First-principles data

tetragonal Lu2Ba2O5 [P4/mmm], external pressure of 8 GPa
functional: HSE06 hybrid DFT
calculated minimum direct band gap: 3.567 eV

orthorhombic InCuO2 [Pna21]
functional: r2SCAN meta-GGA
calculated minimum direct band gap: 0.339 eV

Zn2TiSnO6 [R3]
functional: HSE06 hybrid DFT
calculated minimum direct band gap: 4.604 eV

cubic ordered K0.5Na0.5TaO3 [Fm-3m], under biaxial strain of -1.5% in the (001) plane
functional: HSE06 hybrid DFT
calculated minimum direct band gap: 3.657 eV
energy relative to the unstrained structure: 10.28 meV atom⁻¹
mean biaxial stress (tension positive): -8.762 GPa

Zr2TiPt3GeSi2 [Imm2], +2.25% shear strain between [010] and [001]
functional: vdW-DF-C09
calculated minimum direct band gap: 1.408 eV

cubic ordered Mg0.25Zn0.75S [P-43m], -4.5% biaxial (001) strain at constant perpendicular cell length
functional: OFR2
calculated minimum direct band gap: 2.882 eV
measured: Mg0.25Zn0.75S (alloy, P63mc): band gap = 3.95 eV (film, 300 K, optical transmission)

monoclinic Sn2BaCs2Te4 [C2/m]
functional: HSE06 hybrid DFT
calculated minimum direct band gap: 1.173 eV

AlN [P42/mnm]
functional: B3PW91
calculated minimum direct band gap: 5.616 eV
measured: AlN (F-43m): smallest direct gap = 5.93 eV (film, spectroscopic ellipsometry)

rhombohedral SnCdGe2O6 [R3]
functional: DD-RSH-CAM
calculated minimum direct band gap: 3.577 eV

monoclinic ordered BeHg0.5Zn0.5S2 [Cm], same cell size and shape as Be2HgZnSe4
functional: DD-RSH-CAM
calculated minimum direct band gap: 2.824 eV

Ruddlesden-Popper Ba2ZrO4 [I4/mmm], +4.5% shear strain between [110] and [001]
functional: HSE06 hybrid DFT
calculated minimum direct band gap: 4.782 eV
energy relative to the unstrained structure: 5.134 meV atom⁻¹
shear stress: 2.183 GPa

GaAl2PAs2 [P3m1]
functional: BLYP
calculated minimum direct band gap: 1.480 eV

Sc3GaN4 [C2/m]
functional: HSE06 hybrid DFT
calculated minimum direct band gap: 2.378 eV

trigonal HgTe [P3221], +2% biaxial (11-20) strain at constant perpendicular cell length
functional: TASK
calculated minimum direct band gap: 1.715 eV
measured: unstrained HgTe (F-43m): band gap = 0 eV (a semimetal, at an unstated temperature)

tetragonal GaIn2P3 [I-4m2], external pressure of 2 GPa
functional: evGW@r2SCAN
calculated minimum direct band gap: 1.952 eV

cristobalite-type BAsO4
functional: GW (G0W0@r2SCAN)
calculated minimum direct band gap: 8.479 eV